{"formula": "wurtzite MgTe", "sg": "P63mc", "xc": "PET-OMAD-S (machine-learned potential)", "mean phonon thermal conductivity κph at a temperature of 300 K [W/m·K]": 8.576, "300 K lattice thermal conductivity (LTC) transverse to the c axis [W/m·K]": 8.267, "c-axis phonon thermal conductivity κph at T = 300 K [W/m·K]": 9.195, "average lattice thermal conductivity of the isotopically pure crystal at 300 K [W/m·K]": 8.845}
{"formula": "intermetallic BaSn2", "sg": "No. 194", "xc": "GGA-PBEsol", "remark": "doubtful", "Drude ħω_p (rms average over x, y and z) [eV]": 2.234, "intraband plasma frequency ωp (E ∥ c) [eV]": 1.968}
{"formula": "Ga2Al2Sb3As", "sg": "No. 25", "xc": "r²SCAN", "directionally averaged hole effective mass (harmonic mean) [m₀]": 0.138}
{"formula": "In7As5Sb2", "sg": "No. 119", "xc": "GGA-PBEsol", "softest optical mode frequency at q = 0 (negative if unstable) [cm-1]": 29.59, "mean phonon thermal conductivity κph at a temperature of 300 K [W/m·K]": 8.868, "300 K lattice thermal conductivity (LTC) transverse to the c axis [W/m·K]": 10.14, "average lattice thermal conductivity of the isotopically pure crystal at 300 K [W/m·K]": 8.885}
{"formula": "intermetallic Y2PdNiAl4", "sg": "No. 38", "case": "constrained to the Y2PdAuAl4 lattice", "xc": "r²SCAN", "computed band gap [eV]": 0.00}
{"formula": "ZnV2O6 (zinc metavanadate)", "sg": "No. 5", "experimental value": "ZnV2O6 (C2/m): smallest direct gap 2.6 eV (powder, diffuse reflectance)", "xc": "HSE", "remark": "doubtful: a label or description may not fit the structure that was computed", "computed direct gap Eg,dir [eV]": 4.195}
{"formula": "Ti2Nb2SeS", "sg": "No. 74", "xc": "vdW-DF-cx", "remark": "doubtful: it includes the strain energy of another functional's geometry", "mixing energy relative to TiNbSe and TiNbS in the P4/nmm structure [meV per atom]": 7.417}
{"formula": "NaYRuH6", "sg": "F-43m", "case": "-1.6% biaxial strain in the (111) plane", "xc": "GGA-PBEsol", "volume per atom [Å³ per atom]": 9.1}
{"formula": "intermetallic Ba2Ag2Al", "sg": "No. 71", "case": "constrained to the Sr2Ag2Al lattice", "xc": "HSE", "computed band gap [eV]": 0.00}
{"formula": "Ga7P2As4Sb", "sg": "No. 160", "xc": "r²SCAN", "remark": "doubtful: the gap is so narrow that the bands may be inverted", "directionally averaged hole effective mass (harmonic mean) [m₀]": 0.155}
{"formula": "intermetallic HfTi2Cu3", "sg": "No. 164", "xc": "r²SCAN", "ρ [g/cc]": 8.447, "avg. NN distance rNN [Å]": 2.667, "a [Å]": 4.421, "unit-cell parameter c [Å]": 5.400, "avg. 1NN shell distance (Cu site) [Å]": 2.841}
{"formula": "intermetallic Ru2CuAl", "sg": "No. 225", "xc": "GAM", "ΔHf [eV atom⁻¹]": -0.10}
{"formula": "Cd2Zn3S2Te3", "sg": "R3m", "case": "+2.4% biaxial strain in the (0001) plane", "xc": "HSE", "a [Å]": 4.367, "unit-cell parameter c [Å]": 51.70, "ρ [g/cc]": 5.064, "avg. NN distance rNN [Å]": 2.576, "d_min(Zn–first shell) [Å]": 2.341, "largest Zn–ligand distance in the first coordination shell [Å]": 2.674}
{"formula": "intermetallic ScPtCu", "sg": "No. 107", "xc": "GGA-PBEsol", "orientationally averaged ρλ figure of merit [10⁻¹⁶ Ω m²]": 12.18, "basal-plane resistivity scaling figure of merit (ρ0λ) [10⁻¹⁶ Ω m²]": 13.19, "ρ × λ parallel to the c axis [10⁻¹⁶ Ω m²]": 10.57, "VRH Poisson's ratio": 0.378}
{"formula": "Ga4Se7S", "sg": "No. 1", "xc": "GGA-PBEsol", "volume per atom [Å³ per atom]": 23.9}
{"formula": "Al3In3P4As2", "sg": "No. 156", "xc": "r²SCAN", "elastic stiffness constant C13 [GPa]": 39.78, "elastic stiffness constant C33 [GPa]": 148.3, "elastic stiffness constant C44 [GPa]": 34.53, "VRH Poisson's ratio": 0.274, "empirical-model Hv [GPa]": 5.987, "polycrystalline longitudinal sound velocity [km s⁻¹]": 5.601}
{"formula": "HgZn3SeTe2S", "sg": "Pm", "xc": "LAK", "remark": "doubtful: it includes the strain energy of another functional's geometry", "ΔHf [eV atom⁻¹]": -0.57}
{"formula": "intermetallic PtCo2Cu3", "sg": "No. 187", "xc": "GGA-PBEsol", "elastic stiffness constant C13 [GPa]": 111.7, "elastic stiffness constant C33 [GPa]": 324.9, "elastic stiffness constant C44 [GPa]": 52.11, "maximum spin magnetic moment on a single atom [Bohr magnetons]": 1.702, "VRH Poisson's ratio": 0.329, "polycrystalline longitudinal sound velocity [km s⁻¹]": 5.146}
{"formula": "intermetallic AgCu5", "sg": "No. 155", "case": "constrained to the RhCu5 lattice", "xc": "GGA-PBEsol", "bulk resistivity at room temperature [micro-ohm cm]": 2.5}
{"formula": "In2AlPSb2", "sg": "P3m1", "xc": "PET-OMat-S (machine-learned potential)", "volume per atom [Å³ per atom]": 30.9}
{"formula": "CaSiAs2", "sg": "I-42d", "xc": "PET-OMat-S (machine-learned potential)", "ΔHf [eV atom⁻¹]": -0.55}
{"formula": "magnesium cadmium oxide MgCdO2", "sg": "No. 160", "xc": "LAK", "volume per atom [Å³ per atom]": 14.4}
{"formula": "Sc2TeS", "sg": "No. 194", "xc": "HSE", "remark": "without LO-TO splitting", "highest optical phonon frequency at Γ [cm-1]": 350}
{"formula": "intermetallic Mg6GaSn", "sg": "No. 123", "xc": "SevenNet-l3i5 (machine-learned potential)", "softest optical mode frequency at q = 0 (negative if unstable) [cm-1]": 54.73}